{"formula": "CuAu-ordered GaP0.5As0.5", "sg": "P-4m2, No. 115", "xc": "HSE06@PBE", "calculated Eg [eV]": 1.9, "lab value": "GaP0.5As0.5 (alloy, F-43m): band gap = 2.0 eV (300 K)"}
{"formula": "CsLuScCAs", "sg": "P4mm, No. 99", "case": "m/n superlattice, m = 1, n = 1", "xc": "GGA-PBEsol", "remark": "doubtful", "electron band mass [m₀]": 2.17}
{"formula": "HfSSe", "sg": "C2/m, No. 12", "xc": "r2SCAN+D3(BJ)", "formation energy [eV atom⁻¹]": -1.7}
{"formula": "FeCuNi2", "sg": "P2/m, No. 10", "xc": "GGA-PBEsol", "net magnetic moment μ [Bohr magnetons per atom]": 1.0}
{"formula": "PdNiSiGe", "sg": "Pm, No. 6", "case": "m/n superlattice, m = 1, n = 1", "xc": "MACE-MPA-0 (machine-learned potential)", "formation energy [eV atom⁻¹]": -0.4}
{"formula": "Cd4S2TeSe", "sg": "Pm", "case": "1 + 1 superlattice", "xc": "PET-MAD-S 1.6 (machine-learned potential)", "bulk modulus K [GPa]": 50}
{"formula": "B3 AlAs", "xc": "PBE+D3(BJ)", "volume per atom [Å^3/atom]": 23, "lab value": "volume = 22.67 Å³/atom (diffraction)"}
{"formula": "CoIrAl2", "sg": "P4/mmm, No. 123", "xc": "GGA-PBE", "density of states N(E) averaged over approximately EF ± 0.4 eV [states/eV per atom]": 0.345}
{"formula": "ordered AlAs0.5P0.5", "sg": "R3m, No. 160", "case": "m/n superlattice, m = 2, n = 2", "xc": "GFN1-xTB (tight binding)", "bulk modulus K [GPa]": 68}
{"formula": "B2CTe", "case": "ultrathin sheet, bilayer, one layer rotated by 180°, B directly above B", "xc": "GGA-PBEsol", "density of states N(E) averaged over approximately EF ± 0.2 eV [states/eV per atom]": 0.203}
{"formula": "Mg3Zn3SSe5", "sg": "Cm, No. 8", "case": "m/n superlattice, m = 1, n = 1", "xc": "PET-MAD-S 1.6 (machine-learned potential)", "Voigt–Reuss–Hill shear modulus [GPa]": 22.18, "Hill Young's modulus EH [GPa]": 58.55, "frequency of the highest optical mode at Γ in the computed cell [cm-1]": 333.4, "Poisson's ratio (Hill)": 0.320, "polycrystalline P-wave velocity [km/s]": 4.563, "shear sound speed (polycrystalline) [km/s]": 2.348}
{"formula": "ordered AlTe0.5Se0.5", "case": "ultrathin sheet, 2L, parallel, top-layer Se over bottom-layer Al", "xc": "PBE+D3(BJ)", "a [Å]": 3.901, "average nearest-neighbor distance [Å]": 2.549, "out-of-plane distance between the outermost atoms [Å]": 13.33, "centre-to-centre interlayer spacing [Å]": 8.312}
{"formula": "Bi2Te3", "case": "ultrathin sheet, bilayer, parallel stacking, Te over Te", "xc": "PBE+D3(BJ)", "binding energy per unit area between the two layers [J m⁻²]": 0.230}
{"formula": "CdSiSeTe2", "case": "sheet, two layers, turned 180°, Te over Si", "xc": "rev-vdW-DF2", "remark": "doubtful", "E_vac − EF [eV]": 4.7}
{"formula": "LiBiO3", "sg": "R-3c", "xc": "SevenNet-0 (machine-learned potential)", "bulk modulus K [GPa]": 98}
{"formula": "BaSrTi2O6", "sg": "P4/mmm, No. 123", "case": "m/n superlattice, m = 2, n = 2", "xc": "r²SCAN", "electron band mass [m₀]": 0.63}
{"formula": "Tc", "sg": "Fm-3m, No. 225", "xc": "r²SCAN", "density of states N(E) averaged over approximately EF ± 0.4 eV [states/eV per atom]": 1.020, "free-carrier plasma energy averaged over all directions [eV]": 10.60, "mean ρ0 × λ over crystal directions [10⁻¹⁶ Ω m²]": 3.546}
{"formula": "PtSSe", "case": "sheet, two layers, parallel, Se over S", "xc": "HSE", "remark": "doubtful", "CBM depth below vacuum [eV]": 5.3}
{"formula": "zinc-blende AlP", "xc": "GW (G0W0@LDA)", "calculated Eg [eV]": 2.4, "lab value": "band gap = 2.45 eV (300 K, indirect absorption edge)"}
{"formula": "Pt2BiSn", "sg": "P-6m2", "xc": "PET-OMAD-S (machine-learned potential)", "formation energy [eV atom⁻¹]": -0.4}
{"formula": "InSbTe3", "case": "ultrathin sheet", "xc": "PBE+D3(BJ)", "calculated minimum direct band gap [eV]": 1.004}
{"formula": "FeCoNi2B4", "sg": "Pmm2, No. 25", "case": "m/n superlattice, m = 1, n = 1", "xc": "SCAN", "density of states N(E) averaged over approximately EF ± 0.4 eV [states/eV per atom]": 0.298, "degree of spin polarisation around EF [%]": 7.22, "maximum local spin moment [Bohr magnetons]": 1.550}
{"formula": "Cd4BiAsCl2", "sg": "P3m1, No. 156", "case": "m/n superlattice, m = 2, n = 2", "xc": "GGA-PBE", "remark": "doubtful", "density of states N(E) averaged over approximately EF ± 0.4 eV [states/eV per atom]": 0.192}
{"formula": "SnSSe", "case": "sheet, two layers, parallel, Se over Se", "xc": "PBEsol+D3(BJ)+SOC", "remark": "doubtful", "ionization potential [eV]": 6.2}